How well do first-principles methods describe scheelite ZrGeO4?

### Volume
| source | value | notes |
|---|---|---|
| PBE | 10.75 Å³/atom | calculated |
| SevenNet-0 (machine-learned potential) | 10.85 Å³/atom | calculated |
| HSE06 | 10.39 Å³/atom | calculated |
| vdW-DF3-opt2 | 10.55 Å³/atom | calculated |
| OFR2 | 10.43 Å³/atom | calculated |
| PBE0 | 10.39 Å³/atom | calculated |
| revPBE+D3 | 10.57 Å³/atom | calculated |
| vdW-DF2 | 11.33 Å³/atom | calculated |
| MACE-MPA-0+D3(BJ) (machine-learned potential) | 10.7 Å³/atom | calculated |
| LAK | 10.77 Å³/atom | calculated |
| r2SCAN | 10.48 Å³/atom | calculated |
| B3LYP | 10.69 Å³/atom | calculated |
| AFQMC on the volume (with the RPA's size correction and r²SCAN's curve) | 10.39 Å³/atom | calculated |
| BLYP | 11.08 Å³/atom | calculated |
| expt. | 10.41 Å³/atom | diffraction |

### Bulk modulus
| source | value | notes |
|---|---|---|
| PBEsol | 223.6 GPa | calculated |
| optB88-vdW | 212 GPa | calculated |
| RPBE, Reuss's bound, as under hydrostatic pressure | 178 GPa | calculated |
| PBE | 202 GPa | calculated |
| LDA | 240 GPa | calculated |
| HSE06+D3 | 242 GPa | calculated |
| vdW-DF2 | 183 GPa | calculated |
| SCAN | 229 GPa | calculated |
| r2SCAN | 228 GPa | calculated |
| HSE06 | 231 GPa | calculated |
| optB86b-vdW | 217 GPa | calculated |
| r²SCAN, Reuss's bound at 300 K | 217 GPa | calculated |
| PBE0 | 232 GPa | calculated |
| PET-MAD, Reuss's bound at 300 K, on a structure that the potential relaxed and DFT didn't | 210 GPa | calculated |
| expt. | 238 GPa | - |